Computed values

Formula  Symmetry  System  experiment  Method  Remark  Result
In2Te3  Imm2  -  In2Te3 (F-43m): smallest direct gap = 1.14 eV (298 K)  r2SCAN0  -  calculated direct band gap 1.91 eV
Ge3O11Pb5  P3  -  bulk modulus = 39.44 GPa (trigonal, single crystal, 298 K, Hill average of single-crystal constants, adiabatic, resonance)  r2SCAN+rVV10  -  bulk modulus B_0 41 GPa
Be2SiO4  R-3  -  bulk modulus = 201 GPa (phenakite, high-pressure diffraction)  revPBE+D3  -  bulk modulus B_0 181 GPa
Ga3Sc5  P63/mcm  -  formation enthalpy = -475 kJ/mol (give or take 0.021, by high-temperature direct synthesis calorimetry)  r2SCAN+D3  -  formation energy from the elements -0.60 eV atom⁻¹
Ba3MgSb2O9  P63/mmc  -  volume = 14.21 Å³/atom (diffraction)  revPBE+D3  -  volume 14.4 Å³/atom
half-Heusler TiNiSn  F-43m  -  -  AM05  -  formation energy from the elements -0.57 eV atom⁻¹
perovskite LaO3Sc  -  -  -  BLYP  -  formation energy from the elements -3.66 eV atom⁻¹
B1 TeYb  -  -  zone-centre LO phonon = 145 cm⁻¹ (IR)  rev-vdW-DF2  the same as its TO mode, since it is a metal in this method  LO(Γ) frequency 120 cm^-1
Bi2Cl3Cs3I6  P-3m1  -  -  PBE  -  volume 45.4 Å³/atom
Ba2NiWO6  Fm-3m  -  band gap = 3.2 eV (powder, UV-visible diffuse reflectance)  r²SCAN  -  calculated E_gap 3.03 eV
rock salt SYb  Fm-3m  -  formation enthalpy = -97.9 kcal/mol, or -2.12 eV/atom (298 K)  r²SCAN  -  formation energy from the elements -2.46 eV atom⁻¹
antiferroelectric orthorhombic HfO3Pb  -  -  -  revTPSS  -  shear modulus (isotropic average) 76.6 GPa; tensile modulus (isotropic) 194 GPa; isotropic Poisson ratio ν 0.263; elastic stiffness c11 207 GPa; elastic stiffness c12 98.2 GPa; elastic stiffness c13 60.9 GPa
β-NaFeO2-type GaLiSe2  -  -  a = 6.832, b = 8.237, c = 6.535 Å (diffraction, on the paper's own axes)  vdW-DF3-opt2  -  cell length a 6.892 Å; lattice constant b 8.236 Å; lattice parameter c 6.601 Å
orthorhombic N2SiZn  -  -  -  AM05  -  volume 10.3 Å³/atom
HoRh  Pm-3m  -  a = 3.388 Å  r2SCAN+D4  -  cell length a 3.370 Å
LaPO4  P21/c  -  formation enthalpy = -1994 kJ/mol (powder, 298 K, oxide melt solution calorimetry)  LAK  -  formation energy from the elements -3.33 eV atom⁻¹
corundum-type Mg4O9Ta2  -  -  highest zone-centre phonon = 823 cm⁻¹ (powder, 84 K, Raman scattering)  PET-OMat, harmonic, on a structure that the potential relaxed and DFT didn't  without LO-TO splitting  maximum zone-center phonon frequency (no LO-TO splitting) 791 cm^-1
D023 Al3Hf  I4/mmm  -  a = 3.989, c = 17.156 Å (ZrAl3 type)  LAK  -  cell length a 3.997 Å; lattice parameter c 17.157 Å
rock salt NY  Fm-3m  on the r2SCAN structure  cohesive energy = 1197 kJ/mol (heats of formation)  AFQMC  -  cohesive energy (E_c) 6.51 eV atom⁻¹
CdI2-type Se2Sn  -  -  formation enthalpy = -124.7 kJ/mol, or -0.4308 eV/atom (298 K)  vdW-DF-cx  -  formation energy from the elements -0.34 eV atom⁻¹
PbCl2-type S2Th  -  -  volume = 22.29 Å³/atom (diffraction)  r2SCAN+D4  -  volume 22.4 Å³/atom
AlB2-type B2Tb  -  -  -  HSE06+D3  -  formation energy from the elements -0.68 eV atom⁻¹
perovskite BaS3Zr  -  on the r2SCAN+rVV10 structure  band gap = 1.88 eV (powder, diffuse reflectance)  r2SCAN+rVV10 with independent particles and HSE06's gap, where absorption reaches 1 per μm  -  calculated optical band gap energy 1.90 eV
Cu4O3  I41/amd  -  -  vdW-DF3-opt2  in its own antiferromagnetic order  magnetic moment 0.00 μB per atom
O6RbScSe2  P63mc  on the r2SCAN structure  optical gap = 4.9 eV (298 K, UV-vis diffuse reflectance)  G0W0 from r2SCAN  -  calculated E_gap 7.30 eV
θ-CFe3  -  -  formation enthalpy = 20.92 kJ/mol (298 K)  revPBE  -  formation energy from the elements 0.08 eV atom⁻¹
BCr  Cmcm  -  -  B3LYP  -  Cr spin moment 1.16 Bohr magnetons
hcp Tm  P63/mmc  -  ordered moment = 7 μB (hexagonal, for Tm, neutron diffraction)  rev-vdW-DF2  4f moments left out  Tm spin moment 0.00 Bohr magnetons
CsCl-type AuY  -  -  volume = 22.54 Å³/atom (diffraction)  r²SCAN  -  volume 23.0 Å³/atom
body-centered cubic V  -  -  -  revPBE  -  V spin moment 0.00 Bohr magnetons
AgTi2  I4/mmm  -  formation enthalpy = -6.901 kJ/mol (powder, direct synthesis calorimetry)  OFR2  -  formation energy from the elements -0.07 eV atom⁻¹
K2Hg(CN)4  Fd-3m  -  formation enthalpy = -32.2 kJ/mol  optB86b-vdW  -  formation energy from the elements 0.01 eV atom⁻¹